First-principles data

Crystal & Symmetry & Case & experimental value & Method & Result \\
\hline
Zr4Ti3N7 & P-1 & - & - & rMS-RPBEl & DOS within ~0.4 eV of EF 0.375 states/eV per atom \\
Y3Ni6Al2 & Im-3m, cubic & - & - & HSEsol & DOS within ~0.4 eV of EF 0.415 states/eV per atom \\
PdNb2S6 & C2/m, monoclinic & chlorine on the sulfur site (Cl_S) (site 1 of 3), 1 in 18 & - & HSE06+D3(BJ) & DOS within ~0.4 eV of EF 0.115 states/eV per atom \\
Sr2Ca3Zn2 & P-1, triclinic & neutral antisite strontium on the calcium sublattice (Sr_Ca) (3-fold site), 35-atom cell & - & r2SCAN+rVV10 & DOS within ~0.4 eV of EF 1.074 states/eV per atom \\
Fe3Ge & Cmcm, orthorhombic & - & Fe3Ge (Pm-3m): ordered moment 2.2 μB (for Fe, by magnetisation measurements) & MS-B86bl & DOS within ~0.4 eV of EF 0.576 states/eV per atom; spin polarisation of the electronic states near the Fermi level -13.12 %; max. atomic spin moment ms 2.254 μB \\
LaGa3 & P63/mmc, hexagonal & - & - & DFT-HSE06 & DOS within ~0.4 eV of EF 0.244 states/eV per atom \\
W & Pm-3n & Mg substituting for W (12-fold site), 1 in 32 & - & DFT-HSE06 & DOS within ~0.4 eV of EF 0.343 states/eV per atom \\
IrIn3 & Cmcm, orthorhombic & mercury on the indium site (Hg_In) (3-fold site), 1 in 18 & - & DFT (LDA) & DOS within ~0.4 eV of EF 0.394 states/eV per atom \\
MnCo7 & Fm-3m, cubic & neutral helium interstitial (He_i), 32-atom cell & - & DFT-PBEsol & DOS within ~0.4 eV of EF 1.390 states/eV per atom; spin polarisation of the electronic states near the Fermi level -11.63 %; total spin moment per cell 46.9 μB; max. atomic spin moment ms 2.042 μB \\
V3Mo & Fm-3m & - & - & HSE12 & DOS within ~0.4 eV of EF 1.015 states/eV per atom \\
K2ScRuO6 & Fm-3m & Sr substituting for K, 1 in 8 & - & DFT (LDA) & DOS within ~0.4 eV of EF 0.408 states/eV per atom \\
TiMo7 & P4/mmm, tetragonal & neutral antisite titanium on the molybdenum sublattice (Ti_Mo) (site 4 of 4), 32-atom cell & - & HSE12s & DOS within ~0.4 eV of EF 0.469 states/eV per atom \\
YSc3Sb4 & Cmmm, orthorhombic & zirconium on the scandium site (Zr_Sc) (site 1 of 2), 1 in 12 & - & r2SCAN+rVV10 & DOS within ~0.4 eV of EF 0.192 states/eV per atom \\
V4Pt5Pd & P4/mmm, tetragonal & iridium on the platinum site (Ir_Pt) (site 3 of 3), 20% Ir & - & HSE12s & DOS within ~0.4 eV of EF 0.560 states/eV per atom \\
Hf2Ta2WC5 & R-3m, rhombohedral & neutral vacant carbon site (Va_C) (next to 3 Ta and 3 W), 40-atom cell & - & v2-sregTM & DOS within ~0.4 eV of EF 0.271 states/eV per atom \\
V5RuGe2 & P-4m2, tetragonal & - & - & r2SCAN+rVV10 & DOS within ~0.4 eV of EF 0.557 states/eV per atom \\
La2AgZn4Ge3 & C222, orthorhombic & tin on the germanium site (Sn_Ge) (4-fold site), 1 in 9 & - & DFT-HSE06 & DOS within ~0.4 eV of EF 0.209 states/eV per atom \\
Sc4CdGa11 & Ama2, orthorhombic & far pair & - & DFT-HSE06 & DOS within ~0.4 eV of EF 0.283 states/eV per atom \\
La6RuPt2Pd & R3, rhombohedral & - & - & DFT-r2SCAN & DOS within ~0.4 eV of EF 0.781 states/eV per atom \\
Hf4Ta4Mn7Ru & P-43m & - & - & DFT-PBEsol & DOS within ~0.4 eV of EF 0.723 states/eV per atom; spin polarisation of the electronic states near the Fermi level -16.35 %; highest zone-center phonon frequency of the computed cell 272.5 cm-1; max. atomic spin moment ms 0.280 μB; HfTaMn2–HfTaRu2 mixing energy (Fm-3m endmembers as reference) -15.12 meV per atom \\
TaFeGe & P63mc, hexagonal & - & - & DFT-HSE06 & DOS within ~0.4 eV of EF 0.298 states/eV per atom; spin polarisation of the electronic states near the Fermi level -24.14 %; max. atomic spin moment ms 2.470 μB \\
BaLaZn2Si2 & P-3m1, trigonal & magnesium on the zinc site (Mg_Zn), 1 in 8 & - & vdW-DF2 & DOS within ~0.4 eV of EF 0.533 states/eV per atom \\
Sc4ZrN4 & I4/m, tetragonal & - & - & DFT-r2SCAN & DOS within ~0.4 eV of EF 0.335 states/eV per atom \\
Be6Nb8V & Pm, monoclinic & far pair & - & DFT-r2SCAN & DOS within ~0.4 eV of EF 0.922 states/eV per atom; defect–defect interaction energy (negative if attractive) 0.245 eV \\
Nb2Se3Te & P-6m2 & neutral Te vacancy, 36-atom cell & - & HSE06+D3(BJ) & DOS within ~0.4 eV of EF 0.585 states/eV per atom \\
W2MoN3 & P-6m2, hexagonal & neutral native nitrogen interstitial (N_i), 24-atom cell & - & vdW-DF & DOS within ~0.4 eV of EF 0.404 states/eV per atom \\
Zr2Ta2AlC3 & P3m1, trigonal & boron on the carbon site (B_C) (site 4 of 6), 1 in 24 & - & DFT-r2SCAN & DOS within ~0.4 eV of EF 0.292 states/eV per atom \\
CrPt6In & P4/mmm & - & - & HSEsol & DOS within ~0.4 eV of EF 0.564 states/eV per atom; spin polarisation of the electronic states near the Fermi level 40.50 %; max. atomic spin moment ms 3.192 μB \\
Cu6Zn6In & C2/m, monoclinic & neutral vacant copper site (Va_Cu) (site 2 of 2), 26-atom cell & - & r2SCAN+SOC & DOS within ~0.4 eV of EF 0.247 states/eV per atom \\
LaScGa6 & P4/mmm, tetragonal & - & - & SOGGA & DOS within ~0.4 eV of EF 0.446 states/eV per atom \\
Zr4VC2N3 & Imm2 & neutral N vacancy (site 1 of 3), 30-atom cell & - & DFT-PBEsol & DOS within ~0.4 eV of EF 0.377 states/eV per atom \\
La4GeAs2 & I-42d, tetragonal & silicon on the germanium site (Si_Ge), 1 in 4 & - & r2SCAN+rVV10 & DOS within ~0.4 eV of EF 0.789 states/eV per atom \\